When V substituting for Mo in Ti3MoRuCo in P4mm (1 in 4) is calculated with HSE, the average DOS within approximately ±0.4 eV of the Fermi level is 0.523 states/eV per atom.
When Ta incorporated on the Ca sublattice (site 2 of 2) in two-layer pseudowollastonite (CaSiO3) (1 of 6 replaced) is calculated with EV93, the M_tot per cell is 3.002 Bohr magnetons and the max. atomic spin moment ms is 1.955 Bohr magnetons.
When Pt3La3P2 in No. 63 is calculated with PET-OMAD-S (machine-learned potential), the lowest ω_opt(Γ) (< 0 if imaginary) is 22.92 1/cm.
We ran GGA-PBEsol on InZnGe in No. 2 and found that its V/N is 20 Å³/atom.
We ran MACE-MPA-0 (machine-learned potential) on FeTi5N6 in No. 12 (remark: not the ground state; without LO-TO splitting) and found that its maximum zone-center phonon frequency (no LO-TO splitting) is 568 1/cm.
When a neutral Pd vacancy (site 2 of 4) in YZr2Pd9 in P4/mmm (24-atom cell) is calculated with r²SCAN, the average outward breathing displacement of the defect's nearest neighbours is -0.025 Å and the largest displacement of a host atom is 0.038 Å.
When Mg6Ba2Ge3 in No. 189 is calculated with SevenNet-l3i5 (machine-learned potential), the ΔHf is -0.3 eV atom⁻¹.
We ran BLYP on Lu incorporated on the Pt sublattice in MgAgAs-type PtTiGe (12.5% Lu doping) (remark: doubtful: the cells may differ in a second way, such as a distortion that only some of them made, so their differences needn't come from the stated change) and found that its max. atomic spin moment ms is 1.167 Bohr magnetons.
When Ga incorporated on the Si sublattice in a sheet of SiS2 (11.1% Ga doping) is calculated with mBEEF (remark: doubtful), the M_tot per cell is 0.500 Bohr magnetons and the max. atomic spin moment ms is 0.036 Bohr magnetons.
When NbTaZrN in No. 129 is calculated with r²SCAN, the a-axis length is 3.321 Å, the unit cell dimension c is 11.15 Å, the D_calc is 10.23 g cm⁻³, the avg. NN distance rNN is 2.305 Å, the average distance between each Nb atom and its closest neighbour is 2.809 Å and the average distance between each Ta atom and its closest neighbour is 2.096 Å.
When a neutral O interstitial in Pt2Zr2Sr in No. 139 (periodic cell with 25 atoms) is calculated with GGA-PBEsol, the average DOS within approximately ±0.4 eV of the Fermi level is 0.553 states/eV per atom.
When a neutral Cs vacancy in CsBiSTe in R3m (28-atom cell, from the pure elements) is calculated with r²SCAN, the formation energy E_f is 3.1 eV.
When the (110) surface of Hf3Mn2Pd in P4/mmm (6.7 Å film) is calculated with HSE, the calculated bandgap energy is 0.0 eV.
When ThCaBr6 in No. 51 is calculated with SevenNet-0+D3(BJ) (machine-learned potential), the ΔHf is -2.1 eV atom⁻¹.
We ran GGA-PBEsol on a neutral Mo vacancy in MoTa2 in No. 164 (periodic cell with 36 atoms) and found that its average DOS within approximately ±0.4 eV of the Fermi level is 1.012 states/eV per atom.
We ran HSE on PdRb2BrCl2I in No. 38 and found that its ΔHf is -1.4 eV atom⁻¹.
We ran r²SCAN+D3(BJ) on a nanosheet of ScTe3 in No. 63 (2-layer slab) (remark: doubtful) and found that its cleaving energy is 0.4 J/m^2.
We ran DFT-LDA on a (10-10)-oriented Sn3NiRh2La3 surface in No. 189 (6.5 Å thin film) and found that its calculated bandgap energy is 0.0 eV.
We ran PET-OMAD-S (machine-learned potential) on GaCa2GeAs in No. 11 and found that its lowest ω_opt(Γ) (< 0 if imaginary) is 49.89 1/cm.
We ran HSE on a (1 0 0)-oriented InAgTi surface in No. 12 (21.4 Å thin film) and found that its calculated bandgap energy is 0.0 eV.
When AgSe2TaO7 in Cmcm is calculated with HSE12, the calculated bandgap energy is 4.3 eV. In the lab, it shows a band gap of 3.55 eV (powder, 295 K, diffuse reflectance).
When a (1 0 0)-oriented In5Cu surface in No. 140 (10.4 Å thin film) is calculated with r²SCAN+SOC, the workfunction is 4.1 eV.
We ran GGA-PBEsol on alpha-NiS in P63/mmc and found that its V/N is 13 Å³/atom. As measured, NiS (P63/mmc) has a volume of 13.60 Å³/atom (diffraction).
We ran GGA-PBEsol on the (110) surface of HfIr8 in I4/mmm (11.6 Å film) and found that its average DOS within approximately ±0.2 eV of the Fermi level is 1.287 states/eV per atom.
We ran HSE on Ni3Ti3HfSi5 in No. 6 and found that its average DOS within approximately ±0.4 eV of the Fermi level is 0.469 states/eV per atom.
When a neutral Zn antisite on the Mg site in ordered Mg0.75Zn0.25O in No. 215 (periodic cell with 32 atoms) is calculated with HSE, the calculated largest energy gap near the Fermi level is 4.185 eV and the calculated HOMO-LUMO energy gap ΔEHL is 4.185 eV.
We ran HSE12 on a (0 1 0)-oriented Rb2Se5 surface in No. 12 (12.7 Å thin film) and found that its ionization energy is 4.8 eV.
We ran WC on a neutral O vacancy in Ga2CdO4 in No. 111 (periodic cell with 28 atoms) and found that its calculated largest energy gap near the Fermi level is 1.847 eV and its calculated HOMO-LUMO energy gap ΔEHL is 1.847 eV. As measured, undoped Ga2CdO4 (Fd-3m) has a band gap of 3.5 eV (powder, diffuse reflectance).
When Ni substituting for Zn (6-fold site) in Au6Zn8Sn in R-3 (1 in 16) is calculated with r²SCAN (remark: doubtful: it includes the strain energy of another functional's geometry), the substitution energy E_sub is 1.0 eV.
We ran r²SCAN on a neutral Se vacancy (site 2 of 4) in TaSn2S2Se4 in P3m1 (36-atom cell) and found that its average DOS within approximately ±0.4 eV of the Fermi level is 0.248 states/eV per atom.
We ran HSE on RbIO3 in Pmn21 and found that its a-axis length is 6.465 Å, its b-axis length is 4.563 Å, its unit cell dimension c is 6.516 Å, its D_calc is 4.499 g cm⁻³, its avg. NN distance rNN is 2.064 Å and its shortest interatomic distance is 1.802 Å. When RbIO3 (R3m) is measured, the density is 4.56 g/cm³.
We ran PET-OMAD-S (machine-learned potential) on Sn incorporated on the Ge sublattice in Al4La3Ge2 in No. 12 (1 of 6 replaced) and found that its substitution energy E_sub is 0.3 eV.